{"formula": "tetragonal DyBi₂O₄Br", "sg": "P4/mmm, No. 123", "case": "in the unit cell of DyBi₂O₄Cl", "xc": "DFT-PBEsol", "largest local spin magnetic moment μ_spin [μB]": 4.907}
{"formula": "orthorhombic Cd₂Cr₂O₅", "sg": "Ima2, No. 46", "xc": "PBE+U", "largest local spin magnetic moment μ_spin [μB]": 2.970}
{"formula": "tetragonal BiCrVO₆", "sg": "P4₂nm, No. 102", "xc": "PBE+U", "largest local spin magnetic moment μ_spin [μB]": 2.890}
{"formula": "orthorhombic Cr₆BPb₅C", "sg": "Amm2, No. 38", "xc": "DFT-PBE", "largest local spin magnetic moment μ_spin [μB]": 2.450}
{"formula": "NiAs-type MnSe", "case": "uniaxial strain ε = +0.5% along [1-100]", "xc": "DFT-PBE", "largest local spin magnetic moment μ_spin [μB]": 4.056, "elastic strain energy [meV/atom]": 0.088, "stress along the uniaxial loading direction (positive for tension) [GPa]": 0.373}
{"formula": "LuMn4Si2", "sg": "P42/mnm", "xc": "DFT-PBE", "largest local spin magnetic moment μ_spin [μB]": 0.000}
{"formula": "tetragonal Bi₂FeAlO₆", "sg": "P4/mmm, No. 123", "case": "pressurized to 3 GPa", "xc": "DFT-PBEsol", "remark": "doubtful", "largest local spin magnetic moment μ_spin [μB]": 1.866}
{"formula": "monoclinic KFeSe₂", "sg": "C2/c, No. 15", "case": "+1% isotropic strain within the (001) plane", "xc": "DFT-PBEsol", "largest local spin magnetic moment μ_spin [μB]": 2.636, "elastic strain energy [meV/atom]": 0.604, "mean in-plane normal stress in the tension-positive convention [GPa]": 0.369, "measured": "unstrained KFeSe2 (C2/c): ordered moment 3 μB (powder, for Fe, neutron diffraction)"}